| Compound | Space group | Case | Theory | Remark | Result | measured |
|---|---|---|---|---|---|---|
| Cs2KVF6 | R-3m | - | PBE+U | - | maximum local spin moment 1.890 μB | - |
| Ir15Al4 | P4/mmm | - | WC | - | N(E) within ~0.4 eV of E_F 0.949 states/eV per atom | - |
| alpha-Sn | - | - | DFT (PBE) | - | theoretical Vickers hardness (H_v, empirical model) 3.175 GPa; longitudinal sound speed in the polycrystalline material 3.462 km/s; speed of sound (shear waves, polycrystal) 1.974 km/s; Debye characteristic temperature from elastic data 196.8 K | Debye temperature 210 K (gray); Sn (I41/amd): Vickers hardness 5 kgf/mm², transverse speed of sound 1.67 km/s (polycrystal, 295 K); Sn (phase not stated): longitudinal speed of sound 3.32 km/s (plate (bulk) velocity) |
| LaYO3 | P3m1 | P = 10 GPa | PW91 | - | V/N 14 Å³/atom | - |
| RbKSb2O6 | P4/mmm | - | DFT (PBE) | doubtful | N(E) within ~0.2 eV of E_F 0.243 states/eV per atom | - |
| HfZr3O8 | C222 | - | DFT (r2SCAN) | - | D_calc 5.637 g cm⁻³; mean distance to the closest neighbouring atom 2.065 Å; cell parameter a 5.665 Å; cell parameter along the b axis 10.65 Å; cell parameter along the c axis 5.665 Å; mean bond length between the Zr site and its 6 nearest neighbours 2.100 Å | - |
| PbCdSe2 | P-6m2 | - | DFT (LDA) | - | V/N 31 Å³/atom | - |
| TiTaMo | Imma | - | PET-OMat-S (machine-learned potential) | - | V/N 17 Å³/atom | - |
| HfPtS4 | P2/m | - | GW (G₀W₀@LDA) | doubtful: the step to a band edge, which was taken from another method's bands, may not hold here | computed minimum direct band gap 1.421 eV | - |
| YB6 | Pm-3m | - | PET-OMat-S (machine-learned potential) | - | V/N 10 Å³/atom | - |
| baddeleyite TiO2 | - | (010)-plane biaxial strain: -1.5% | DFT (PBEsol) | - | strain-induced change in total energy 4.643 meV per atom; average of the two in-plane principal stresses (tension taken as positive) -4.569 GPa | - |
| TiW | Pm-3m | +1.2% strain applied along the [111] axis | EAM (force field) | without LO-TO splitting | ω_max(Γ) 254 cm⁻¹ | - |